PBE run on Ge3Si3N8 (P-6) finished: theoretical VBM–CBM gap = 2.97 eV
HSE06@PBE run on α-GaAsO4, +1% biaxial strain in the (0001) plane finished: theoretical VBM–CBM gap = 4.87 eV
TPSS run on CdSO4 (I-4) finished: theoretical VBM–CBM gap = 3.88 eV
WC run on CaAl2HfO6 (Imm2) finished: theoretical VBM–CBM gap = 4.08 eV
optB88-vdW run on ZrBr3 (P63/mcm), +0.8% biaxial strain in the (11-20) plane finished: theoretical VBM–CBM gap = 0.00 eV
r2SCAN run on 1T-PdSe2 (P-3m1), at 3 GPa finished: theoretical VBM–CBM gap = 0.00 eV [measured: PdSe2 (layered pentagonal, Pbca) at ambient pressure: band gap = 0.5 eV (optical transmission and reflection)]
PBE run on Ir3NiSi4 (R3), on the lattice of Co3NiSi4 finished: theoretical VBM–CBM gap = 0.00 eV
GLLB-SC run on ScGe2SbTe5 (P3m1) finished: theoretical VBM–CBM gap = 0.71 eV
PBE run on PdGe (P213), on the lattice of CoGe finished: theoretical VBM–CBM gap = 0.00 eV
LDA run on In2Te5 (I4/m) (remark: doubtful: the k-points may have missed a band edge, or a crossing of bands) finished: theoretical VBM–CBM gap = 0.78 eV
HSEsol run on Ba2LaNbO6 (Fm-3m) finished: theoretical VBM–CBM gap = 4.39 eV
PBEsol run on TiV2NbO8 (Immm), +0.75% shear strain between [100] and [001] finished: theoretical VBM–CBM gap = 0.00 eV
PBEsol run on ordered W0.5Mo0.5S2, freestanding sheet finished: theoretical VBM–CBM gap = 1.83 eV
r2SCAN run on CdCl2 (R-3m), +1.5% biaxial strain in the (0001) plane, other dimensions held finished: theoretical VBM–CBM gap = 4.02 eV [measured: unstrained CdCl2 (R-3m): band gap = 6.4 eV (single crystal, near-normal-incidence reflectance)]
HSE06@PBE run on K5NaSe3 (P-62m), at 3 GPa finished: theoretical VBM–CBM gap = 1.99 eV
HSE06 run on PbZrNSb (P3m1) finished: theoretical VBM–CBM gap = 0.00 eV